Q: What does GGA-PBE give for α-manganese(II) telluride (P6_3/mmc) (under uniaxial strain of +1% in the [1-100] direction)?
A: The volume is 23 Å³/atom.
As measured, unstrained MnTe (P63/mmc) has a volume of 25.08 Å³/atom (diffraction).

Task: estimate the MACE-MPA-0 (machine-learned potential) result for BaSrZrTiO6 (F-43m) (+1% equibiaxial strain in (001)).
Answer: volume 14 Å³/atom

Q: What does PBE+U give for Zn2Cr2Nb2O9 (P1)?
A: The largest spin moment on one atom is 3.710 μB.

Q: What does GGA-PBEsol give for CuAl2 (Cmmm)?
A: The density is 4.559 g/cm³, the mean distance to the nearest neighbour is 2.683 Å, the lattice constant a is 3.880 Å, the lattice constant b is 11.63 Å, the lattice constant c is 3.792 Å and the mean distance from the Al site to its 12 nearest neighbours is 2.726 Å.
When CuAl2 (θ, I4/mcm) is measured, the density is 4.36 g/cm³.

Task: estimate the GGA-PBEsol result for ordered In0.5Ga0.5N (P-4m2) (shear strain of +3.6% between the [110] and [001] directions).
Answer: mean distance to the nearest neighbour 2.008 Å, shortest distance from Ga to its first shell of neighbours 1.966 Å and longest distance from Ga to its first shell of neighbours 1.980 Å

Task: estimate the GGA-PBEsol result for ZnSnO3 (zinc metastannate) (R32).
Answer: volume 11 Å³/atom

Q: What does GGA-PBE give for Sn4C9Si3 (P3m1) (at 6 GPa)?
A: The density of states within about 0.4 eV of the Fermi level is 0.170 states/eV per atom.

Q: What does LDA give for GaBNSb (R3m)?
A: The formation energy is -0.2 eV/atom.

Task: estimate the GGA-PBEsol result for vacancy-ordered double perovskite potassium hexabromoosmate(IV) (under uniaxial strain of -2% in the [001] direction).
Answer: net magnetic moment 0.2 μB/atom

Task: estimate the GGA-PBEsol result for zinc-blende SiGe (F-43m).
Answer: shear modulus (Hill average) 57.50 GPa, Young's modulus (Hill average) 139.5 GPa and energy relative to the I-4m2 structure 0.00 meV/atom

Q: What does GGA-PBEsol give for LiCdPtSn (F-43m) (remark: without LO-TO splitting)?
A: The highest zone-center phonon frequency is 301 cm-1.

Q: What does r²SCAN give for Cu (Fm-3m)?
A: The volume is 12 Å³/atom.
When it is measured, the volume is 11.81 Å³/atom (diffraction).

Q: What does GGA-PBEsol give for a sheet of TiSnS4 (at the lattice parameters of ZrSnS4)?
A: The ionization energy is 6.6 eV.

Task: estimate the GGA-PBEsol result for Ti2CSn (P6_3/mmc) (at the lattice parameters of Hf2CSn).
Answer: density of states within about 0.2 eV of the Fermi level 0.670 states/eV per atom

Q: What does GGA-PBEsol give for CoZnOS (P3m1) (+1.2% equibiaxial strain in (0001))?
A: The strain normal to the (0001) plane is -0.887 %.

Task: estimate the PET-MAD-S 1.6 (machine-learned potential) result for Au2CuSn3 (C2/m).
Answer: lowest optical phonon at the zone centre (negative if imaginary) 34.24 cm⁻¹

Q: What does GGA-PBEsol give for CuCo2O2S2 (Imma) (remark: doubtful)?
A: The density of states within about 0.4 eV of the Fermi level is 0.564 states/eV per atom.

Task: estimate the LDA result for Ga6P4SbAs (Pm) (-1.2% biaxial strain in the (001) plane) (remark: doubtful).
Answer: mean electron effective mass 0.08 m_e

Q: What does rVV10 give for Ti3NbO8 (P2/m) (+1.5% equibiaxial strain in (100))?
A: The energy relative to the unstrained cell is 4.312 meV/atom and the mean in-plane stress, positive in tension is 3.857 GPa.

Task: estimate the PET-OMat-S (machine-learned potential) result for ordered Zr0.5Ti0.5Si2 (Amm2).
Answer: formation energy -0.6 eV/atom

Task: estimate the GGA-PBEsol result for HfHg2 (Fd-3m).
Answer: volume 21 Å³/atom

Q: What does PET-OMat-S (machine-learned potential) give for PdNiGe2 (Pmn2_1) (-2.4% equibiaxial strain in (001))?
A: The volume is 15 Å³/atom.

Task: estimate the PBE+D3(BJ) result for BiSbSeTe2 (R3m).
Answer: lattice constant a 4.243 Å, lattice constant c 29.53 Å, density 7.196 g/cm³ and mean distance to the nearest neighbour 3.018 Å

Task: estimate the GGA-PBE result for Mn2Sb (dimanganese antimonide) (P4/nmm) (↑↓↑↓ spin stacking of (100) planes).
Answer: net magnetic moment 0.0 μB/atom
In experiments on Mn2Sb (P4/nmm), the net moment is 0.58 μB/atom (roughly, on a bulk sample).